formula; symmetry; expt.; method; result
Ba₄PdTeI₂; No. 10; -; DFT-HSE06; maximum magnitude of the atomic-sphere moment μ(Ba) 0.10 μ_B
MgV2O4; P1; MgV2O4 (tetragonally distorted spinel, I-4m2): ordered moment = 0.47 μB (for V, neutron diffraction); DFT-HSE06; maximum magnitude of the atomic-sphere moment μ(V) 1.52 μ_B
Sr₃TiNb₂O₉; No. 164; -; DFT-HSE06; "maximum magnitude of the atomic-sphere moment μ(Ti) 0.22 μ_B; maximum magnitude of the atomic-sphere moment μ(Nb) 0.19 μ_B"
Ac₃Cu₂CoO₉; No. 164; -; DFT-HSE06; "maximum magnitude of the atomic-sphere moment μ(Co) 1.70 μ_B; maximum magnitude of the atomic-sphere moment μ(Cu) 0.94 μ_B; maximum magnitude of the atomic-sphere moment μ(O) 0.15 μ_B"
hexagonal silver nickelate; No. 194; AgNiO2 (2H hexagonal, charge-ordered sqrt3 x sqrt3 cell, P6322): ordered moment = 1.522 μB (for Ni, 4 K, neutron powder diffraction); DFT-HSE06; "maximum magnitude of the atomic-sphere moment μ(Ni) 1.24 μ_B; maximum magnitude of the atomic-sphere moment μ(O) 0.12 μ_B"
RbCuCrCl₆; No. 5; -; DFT-HSE06; "maximum magnitude of the atomic-sphere moment μ(Cr) 2.73 μ_B; maximum magnitude of the atomic-sphere moment μ(Cu) 0.68 μ_B"
Ba3SbO6; R-3; -; DFT-HSE06; maximum magnitude of the atomic-sphere moment μ(O) 0.16 μ_B
Ba₆Mo₃O₁₄; No. 143; -; DFT-HSE06; maximum magnitude of the atomic-sphere moment μ(Mo) 1.06 μ_B